Simulation summary

Na₂ZnB₂O₅ in #15; r2SCAN; calculated band-gap energy 4.20 eV
Mg₃CdTe₄ in #121; HSE06; calculated band-gap energy 2.85 eV; vs observed: Mg3CdTe4 (alloy, F-43m): band gap 2.8 eV (film)
Ta₃PbC₂S₂ in #194; r2SCAN; calculated band-gap energy 0.00 eV
ZnBeSnGeN4 in Pc; HSE06; calculated band-gap energy 2.84 eV
Al₂GeSe₄ in #166; DD-RSH-CAM with spin-orbit coupling; calculated band-gap energy 1.73 eV
Zr₃Si₂AsSe₃ in #59; r2SCAN; calculated band-gap energy 0.00 eV
SrGa₂(SeO₃)₄ in #2; HSE06; calculated band-gap energy 5.69 eV
Ag₂₄PaO₄(PO₄)₇ in #197; r²SCANh; calculated band-gap energy 1.71 eV
Ta₄GaSn₂C₂ in #187; r2SCAN; calculated band-gap energy 0.00 eV
Bi₂Zr₅O₁₃ in #14; HSE06; calculated band-gap energy 3.55 eV
Hf₄Ta₂TlB₈Bi in #44; r2SCAN; calculated band-gap energy 0.00 eV
MnAs₂O₆ in #162; HSE06; calculated band-gap energy 3.65 eV
HfTa₃Ge₂C₃ in #156; r²SCAN+rVV10; calculated band-gap energy 0.00 eV
FeSi₂₃O₄₇F in #1; HSE06; calculated band-gap energy 4.50 eV
Ba2InBi2F in P212121; HSE06; calculated band-gap energy 1.06 eV
Sn3Ge5S12 in P21; r2SCAN; calculated band-gap energy 2.03 eV
TaVO₂F₆ in #38; HSE06; calculated band-gap energy 4.14 eV
BST50 in #160; HSE06; calculated band-gap energy 3.72 eV; vs observed: Ba0.5Sr0.5TiO3 (alloy, Pm-3m): optical gap 3.05 eV (film, spin-coated at 5500 rpm on Si, annealed at 850 C, Tauc plot from reflectance)
iridium monoboride in #194; r2SCAN; calculated band-gap energy 0.00 eV
MgTi(BO₃)₂ in #148; HSE06; calculated band-gap energy 4.69 eV
RhZr₄Te₈ in #164; r2SCAN; calculated band-gap energy 0.00 eV
Tl2Ca(CN2)2 in P-3m1; HSE06; calculated band-gap energy 2.87 eV
Y2Sc3RuSn2 in P4/mmm; r2SCAN; calculated band-gap energy 0.00 eV
Cs₆ZnAs₂Te in #166; HSE06; calculated band-gap energy 1.58 eV